Calculated properties

AM05 run on hexagonal Zr4GaSnC2 [P-6m2] finished: E_form = -0.84 eV atom⁻¹
SevenNet-l3i5 (machine-learned potential) run on BaMgAl3 [I-4m2], +2% uniaxial strain along [100], other dimensions held finished: frequency of the lowest Γ-point optical mode (negative values denote imaginary frequencies) = 81.47 1/cm
DFT-r2SCAN run on tetragonal NaMgSb [P4/nmm] finished: unit cell dimension a = 4.639 angstrom, c = 7.635 angstrom, calculated density = 3.417 g cm⁻³, mean NN distance = 2.989 angstrom [measured: a = 4.653 Å]
DFT-r2SCAN run on α-PbO2-type SnO2 finished: computed bandgap energy = 2.07 eV [measured: SnO2 (Pbcn): band gap 3.74 eV (film, optical transmission)]
HSEsol+SOC run on rhombohedral NaScCu2Cl6 [R-3] finished: volume per atom = 22.5 Å3/atom
r2SCAN+D3(BJ)-ATM run on Ruddlesden-Popper Sr2TiO4 [I4/mmm] finished: ε(0) = 53.3 [measured: static permittivity 42 (polycrystal, microwave dielectric measurement)]
TASK run on Mg4S2SeTe [I-42m] finished: computed bandgap energy = 4.13 eV
DFT-HSE06 run on orthorhombic Nb6CN5 [Amm2] finished: volume per atom = 11.4 Å3/atom
DFT-r2SCAN run on rhombohedral CsRb2Au3Sb2 [R-3m], lattice parameters set to CsRb2Au3As2 values finished: mean NN distance = 2.969 angstrom, average distance from the Sb site to its 3 nearest neighbors = 2.644 angstrom
optPBE-vdW run on trigonal Pb2SiC [P3m1] finished: E_form = 0.64 eV atom⁻¹
MACE-MPA-0+D3(BJ) (machine-learned potential) run on trigonal Y2SSeH2 [P-3m1] finished: frequency of the lowest Γ-point optical mode (negative values denote imaginary frequencies) = 109.1 1/cm
DFT-r2SCAN run on TaW3Mo4 [Pmmm], on the lattice of TaV3Mo4 finished: dimensionless electron–phonon coupling λ_el-ph = 0.240, 300 K electron mean free path = 22.16 nm